crystal & space group & system & theory & result & experimental value \\
\hline
TlHf2Se4 & Cmcm & - & r²SCAN+rVV10 & density ρ 7.28 g/cc; E$_{hull}$ (compound itself excluded from the hull) 98 meV/atom; energy of cohesion 5.02 eV/atom; density of states at the Fermi level 0.40 per eV per atom & - \\
MgWN$_2$ & R3m & - & HSE06 & theoretical minimum direct band gap 2.57 eV; theoretical band gap with SOC 1.56 eV; density ρ 10.12 g/cc; E$_{hull}$ (compound itself excluded from the hull) 40 meV/atom & - \\
ordered Cd$_{0.25}$Zn$_{0.75}$O & Pmn2$_1$ & - & HSE06 & theoretical minimum direct band gap 1.99 eV; theoretical band gap with SOC 1.98 eV & Cd0.25Zn0.75O (alloy, P63mc): band gap = 2.46 eV (film, near-band-edge luminescence) \\
CaB6 & Pm-3m & (111) surface & r2SCAN & r2SCAN molecular adsorption energy of NH$_3$ -0.87 eV & - \\
ScTi$_2$V$_3$Ga$_3$C$_3$ & Cmc2$_1$ & - & r2SCAN & formation energy per atom -0.68 eV/atom & - \\
Cr$_2$TiN$_2$H & P$\bar{3}$m1 & - & r2SCAN & theoretical energy band gap 0.00 eV & - \\
olivine-type Mg$_2$SiS$_4$ & Pnma & - & r²SCAN+rVV10 & bulk modulus B$_0$ 62 GPa & - \\
CoNi & R$\bar{3}$m & (01$\bar{1}$2) surface plane & r2SCAN & work function 4.79 eV & - \\
Ca2IrGa3 & P63/mmc & - & r2SCAN & formation energy per atom -0.69 eV/atom & - \\
CaNiO$_3$ & Pnma & - & r²SCAN+U & formation energy per atom -1.75 eV/atom & - \\
orthorhombic zinc germanium dinitride & - & - & r²SCAN+rVV10 & V/N 11.3 Å3/atom & volume = 11.40 Å³/atom (diffraction) \\
Y5Ge4Se14 & C2/m & (001) surface & r2SCAN & work function 6.51 eV & - \\